DFT results

DFT-HSE06 gives ordered Sn0.25Si0.75 [P3m1, No. 156] a calculated smallest direct gap of 0.686 eV.
DFT-HSE06 predicts that GaInZn4O7 [P6_3/mmc, No. 194] (under biaxial strain of -3.6% in the (11-20) plane) has a calculated smallest direct gap of 2.824 eV.
RS-DDH predicts that SnZrSSe3 [P3m1, No. 156] (pressure: 2 GPa) has a calculated smallest direct gap of 1.574 eV.
M08-SO predicts that ordered AgIn0.5Ga0.5Se0.5Te1.5 [P1, No. 1] (pressure: 6 GPa) has a calculated smallest direct gap of 2.984 eV.
PBE0 predicts that ordered AlP0.2As0.2Sb0.6 [Imm2, No. 44] has a calculated smallest direct gap of 2.317 eV.
DFT-HSE06 predicts that GaZnAsO [Pca2_1, No. 29] has a calculated smallest direct gap of 1.225 eV, a harmonic mean of the directional hole effective masses of 1.067 m0, a Hill-averaged shear modulus GH of 42.63 GPa, a Hill-averaged Young's modulus of 110.2 GPa, a Voigt-Reuss-Hill Poisson ratio ν_VRH of 0.293 and a longitudinal wave speed cL in a polycrystal of 5.091 km/s.
PBEsol0 gives perovskite InBiO3 [Pna2_1, No. 33] a calculated smallest direct gap of 4.921 eV.
DFT-HSE06 predicts that Sn2CdBeSbAs3 [Cm, No. 8] (-3.6% biaxial strain in (001), no Poisson relaxation) has a calculated smallest direct gap of 0.596 eV.
HISS gives Ge3Sn3Se2Te4 [C2/m, No. 12] a calculated smallest direct gap of 0.539 eV and a harmonic mean of the directional hole effective masses of 0.054 m0.
TASK gives BaZnBO3F [P-6] (+2% biaxial strain in the (11-20) plane) a calculated smallest direct gap of 6.377 eV.
DFT-HSE06 predicts that ordered Sr0.5Ca0.5O [I4_1/amd, No. 141] (under uniaxial strain of +3% in the [110] direction) has a calculated smallest direct gap of 4.932 eV.
HSE06@PBE predicts that MgGeN2 [R-3m, No. 166] (uniaxial [11-20] strain of +1%, laterally clamped) has a calculated smallest direct gap of 4.024 eV. As measured, MgGeN2 (Pna21) has a band gap of 4.28 eV (film, optical transmittance).
DFT-HSE06 gives InAl2Sb3 [Pmn21] a calculated smallest direct gap of 1.343 eV.
rev-vdW-DF2 predicts that Ga2Mg2Se3Te2 [P-3m1, No. 164] has a calculated smallest direct gap of 1.209 eV.
PBEsol0 gives ordered PbHg0.5Zn1.5Te3 [P3m1, No. 156] a calculated smallest direct gap of 1.757 eV.
B3PW91 gives ordered Si0.5Sn0.5 [P-6m2, No. 187] a calculated smallest direct gap of 1.077 eV.
DFT-r2SCAN predicts that ZnAgKS2 [P2/c, No. 13] has a calculated smallest direct gap of 2.146 eV.
optB88-vdW predicts that Ge [P4_32_12, No. 96] has a calculated smallest direct gap of 0.437 eV.
HSE12s predicts that CdI2-type SnSe2 (+3% biaxial strain in (0001), no Poisson relaxation) has a calculated smallest direct gap of 1.350 eV. As measured, unstrained SnSe2 (CdI2 type, P-3m1) has a smallest direct gap of 1.97 eV (single crystal, 77 K, allowed direct transitions, optical absorption edge).
WC gives RbCs2I3 [P-3m1, No. 164] (lattice parameters set to Cs2RbBr3 values) a calculated smallest direct gap of 4.136 eV.
HSE12s gives ordered Na0.4K0.6Br [C2/m, No. 12] a calculated smallest direct gap of 5.485 eV.
PBE0-1/3 predicts that VRhBa2O6 [Fm-3m, No. 225] (lattice parameters set to Ba2RhTaO6 values) has a calculated smallest direct gap of 3.226 eV.
HSE12s predicts that CdSb-type ZnAs has a calculated smallest direct gap of 1.489 eV.
HLE17 gives KGeH3 [R3m, No. 160] a calculated smallest direct gap of 2.775 eV.